Compound, Symmetry, Case, Functional, Result, experimental value
Al3Ga2B3P8, "P-6m2, no. 187", -, DFT (r2SCAN), "near-Fermi-level density of states (DOS, window half-width ≈ 0.4 eV) 0.309 states/eV per atom", -
MoTi2SnS8, P3m1, -, rVV10, "near-Fermi-level density of states (DOS, window half-width ≈ 0.4 eV) 0.343 states/eV per atom; G_Hill 22.41 GPa; E_VRH 57.08 GPa; C11 137.0 GPa; C12 31.16 GPa; C13 13.65 GPa", -
La4Ni6Au2SiGe7, I-42m, -, DFT (PBEsol), "near-Fermi-level density of states (DOS, window half-width ≈ 0.4 eV) 0.564 states/eV per atom", -
SnAl2SrBa2O9, "P-3m1, no. 164", "ε_biax = +2.25% in the (0001) plane, all other strains zero", DFT (r2SCAN), "near-Fermi-level density of states (DOS, window half-width ≈ 0.4 eV) 0.703 states/eV per atom; total energy per atom referenced to zero strain 13.31 meV per atom; mean in-plane stress σ∥ (positive = tensile) 7.752 GPa", -
InSnCu2, P-3m1, P-3m1 order with 50% unlike pairs, DFT (PBEsol), "near-Fermi-level density of states (DOS, window half-width ≈ 0.4 eV) 0.339 states/eV per atom", -
PdPtB, Cm, -, DFT (PBEsol), "near-Fermi-level density of states (DOS, window half-width ≈ 0.4 eV) 0.270 states/eV per atom; G_Hill 47.49 GPa; E_VRH 133.0 GPa; maximum phonon frequency at Γ (simulation cell) 665.3 1/cm; energy relative to the ordered Pmn21 structure 1.093 meV per atom; νH 0.400", -
Sc8AsP3Te4, "R-3m, no. 166", fixed Sc8AsP3Se4 cell, HISS, "near-Fermi-level density of states (DOS, window half-width ≈ 0.4 eV) 0.293 states/eV per atom", -
Co6NiPd, Pm, -, DFT (PBEsol), "near-Fermi-level density of states (DOS, window half-width ≈ 0.4 eV) 0.991 states/eV per atom; spin polarization ratio near the Fermi energy -59.25 %; highest spin magnetic moment among all atomic sites 1.731 μ_B", -
Al5InN5Sb, "P3m1, no. 156", -, rSCAN, "near-Fermi-level density of states (DOS, window half-width ≈ 0.4 eV) 0.084 states/eV per atom", -
MgCdCu4O6, Pmm2, -, DFT (PBEsol), "near-Fermi-level density of states (DOS, window half-width ≈ 0.4 eV) 0.324 states/eV per atom", -
C4H6Se4, "P2_1/c, no. 14", -, HSE06+D3(BJ), "near-Fermi-level density of states (DOS, window half-width ≈ 0.4 eV) 0.095 states/eV per atom", -
manganese aluminum boride MAB phase, -, magnetic configuration: parallel, DFT (PBEsol), "near-Fermi-level density of states (DOS, window half-width ≈ 0.4 eV) 0.596 states/eV per atom; spin polarization ratio near the Fermi energy 13.03 %; highest spin magnetic moment among all atomic sites 0.308 μ_B", "Mn2AlB2 (Cmmm): ordered moment 0.71 μB (for Mn, 1.6 K, neutron powder diffraction)"
Pt2Zr2Te3Se5, "Pm, no. 6", +1.6% strain applied along the [010] axis, r²SCAN+rVV10, "near-Fermi-level density of states (DOS, window half-width ≈ 0.4 eV) 0.189 states/eV per atom; total energy per atom referenced to zero strain 2.102 meV per atom; uniaxial stress (+ tensile, − compressive) 1.633 GPa", -
tetragonal pentatungsten trisilicide, -, -, OFR2, "near-Fermi-level density of states (DOS, window half-width ≈ 0.4 eV) 0.567 states/eV per atom", -
Co8WTiTa2, "P-4m2, no. 115", pressure: 4 GPa, DFT (r2SCAN), "near-Fermi-level density of states (DOS, window half-width ≈ 0.4 eV) 1.056 states/eV per atom; spin polarization ratio near the Fermi energy -12.77 %; highest spin magnetic moment among all atomic sites 1.508 μ_B", -
Ir3SiO8, "Immm, no. 71", -, r²SCAN+rVV10, "near-Fermi-level density of states (DOS, window half-width ≈ 0.4 eV) 0.384 states/eV per atom", -
Pd12Hf2TiSc, "I4/mmm, no. 139", -, SOGGA, "near-Fermi-level density of states (DOS, window half-width ≈ 0.4 eV) 0.193 states/eV per atom", -
W4ReMo3Sn4, Amm2, +0.75% biaxial strain in the (100) plane, r²SCAN+SOC, "near-Fermi-level density of states (DOS, window half-width ≈ 0.4 eV) 0.401 states/eV per atom", -
Zn4TaSc, "P6_3mc, no. 186", -, rev-vdW-DF2, "near-Fermi-level density of states (DOS, window half-width ≈ 0.4 eV) 0.972 states/eV per atom", -
CoC4N2H4Br2, "Cmmm, no. 65", fixed CoC4N2H4Cl2 cell, SOGGA11, "near-Fermi-level density of states (DOS, window half-width ≈ 0.4 eV) 0.164 states/eV per atom; spin polarization ratio near the Fermi energy 46.46 %; highest spin magnetic moment among all atomic sites 0.870 μ_B", -
Al4Co5Ti3, "Pmm2, no. 25", (010) plane strained biaxially by +3%, DFT (PBEsol), "near-Fermi-level density of states (DOS, window half-width ≈ 0.4 eV) 0.729 states/eV per atom; spin polarization ratio near the Fermi energy -6.75 %; highest spin magnetic moment among all atomic sites 0.397 μ_B; total energy per atom referenced to zero strain 17.22 meV per atom; mean in-plane stress σ∥ (positive = tensile) 6.471 GPa", -
GaHgIr2, "P4_2/mmc, no. 131", -, MS-B86bl, "near-Fermi-level density of states (DOS, window half-width ≈ 0.4 eV) 0.484 states/eV per atom; energy relative to the ordered Fm-3m structure -69.11 meV per atom", -
W13Ta3, "Amm2, no. 38", pressure: 10 GPa, DFT (PBEsol), "near-Fermi-level density of states (DOS, window half-width ≈ 0.4 eV) 0.404 states/eV per atom", -
Pd8SbP2, C2/m, +0.75% biaxial strain in the (100) plane, DFT-LDA, "near-Fermi-level density of states (DOS, window half-width ≈ 0.4 eV) 0.406 states/eV per atom", -